Calculated properties

| formula | space group | system | functional | result | lab value |
|---|---|---|---|---|---|
| Na3Te4V | R3m | at p = 4.5 GPa | HSE06 hybrid DFT | calculated band gap Eg 0.6 eV | - |
| stannous oxide | Cmce | at p = 2 GPa | HSE06+D3 | length of lattice vector a 4.497 Å; lattice parameter b 5.086 Å; length of lattice vector c 11.68 Å; crystallographic density Dx 6.699 g/cm^3; average nearest-neighbor distance 2.130 Å; shortest Sn–neighbor distance in the first coordination shell 2.130 Å | SnO (tetragonal, P4/nmm) at ambient pressure: density 6.45 g/cm³ (298 K) |
| Co3Si | P63/mmc | +1.5% [1-100] uniaxial strain | PBEsol+DMFT | largest persistent d-electron local moment in the paramagnet 0.300 μ_B; maximum equal-time d-shell moment 1.440 μ_B; m*/m_band 1.553 | - |
| MoCo3NiSi7 | Pmm2 | - | optPBE-vdW | formation enthalpy -0.3 eV atom⁻¹ | - |
| Ag6CdIn | P4/mmm | - | WC | atomic volume 18 Å^3/atom | - |
| K2SSeTeZn2 | Cm | - | DFT (PBEsol) | calculated minimum vertical band gap 1.596 eV | - |
| bct Sn | I4/mmm | - | DFT (PBEsol) | C13 51.25 GPa; C33 81.60 GPa; C44 14.46 GPa; Poisson's ratio (Voigt–Reuss–Hill average) 0.381; longitudinal sound speed in the polycrystalline material 3.138 km/s; transverse wave speed cT in a polycrystalline solid 1.377 km/s | Sn (I41/amd): Poisson's ratio 0.36, longitudinal speed of sound 3320 m/s (298 K, rolled), transverse speed of sound 1600 m/s (298 K, approximate typical value) |
| lead orthostannate | I4/mmm | at p = 3 GPa | HSE06+BSE | R(589 nm) 22.96 %; 589 nm refractive index 2.840 | Pb2SnO4 (lead-tin yellow type I, P42/mbc) at ambient pressure: refractive index 2.29 (at 589 nm) |
| As3PV12 | Fm-3 | - | PET-MAD-S 1.6 (machine-learned potential) | formation enthalpy -0.6 eV atom⁻¹ | - |
| Hf5In3 | Cmmm | - | PET-OMAD-S (machine-learned potential) | atomic volume 21 Å^3/atom | - |
| Hf3PtSb2Zr3 | P-62m | biaxially strained by +2% in the (0001) plane | DFT (PBEsol) | atomic volume 21 Å^3/atom | - |
| ReTa4 | I4/m | at p = 15 GPa | r2SCAN meta-GGA | density of states within about 0.2 eV of the Fermi energy 0.716 states/eV per atom | - |